Computed values

Within DFT-PBEsol, monoclinic HgAgPS2O2 (C2, monoclinic) is found to have a formation energy of -0.80 eV/atom.

tetragonal Sr2Pd4As3Pb (P-4m2, tetragonal) was studied in MACE-MPA-0 (machine-learned potential), where its volume equals 21.6 Å³/atom.

hexagonal AlMn6Ge (P-6m2, hexagonal) was studied in DFT-PBEsol (remark: not the ground state; without LO-TO splitting), where its highest zone-center phonon equals 393 cm-1.

Co4PtNi4 (I4/mmm) (+2.4% uniaxial strain along [100]) was studied in SevenNet-l3i5 (machine-learned potential), where its volume equals 11.5 Å³/atom.

Within DFT-PBEsol, Zn3Sn3S4Se2 (C2/m) is found to have a density of 5.667 g/cm³, a mean distance to the nearest neighbour of 2.622 Å, a lattice constant a of 16.90 Å, a lattice constant b of 3.852 Å, a lattice constant c of 7.776 Å and a β of the conventional cell of 103.9 °.

rhombohedral In4CdP4S (R3m, rhombohedral) (+2% (0001) biaxial strain) was studied in DFT-HSE06, where its computed smallest direct gap equals 1.214 eV, its energy relative to the unstrained cell equals 8.757 meV/atom and its mean in-plane stress, positive in tension equals 2.675 GPa.

Within r2SCAN+rVV10, Sr (Im-3m) (-1.5% biaxial strain in the (111) plane) is found to have a volume of 53.4 Å³/atom. Measurements on unstrained Sr (Fm-3m) find a volume of 56.32 Å³/atom (diffraction).

CuIrCoSn (F-43m) was studied in SevenNet-0 (machine-learned potential), where its lowest optical phonon at the zone centre (negative if imaginary) equals 78.94 cm⁻¹.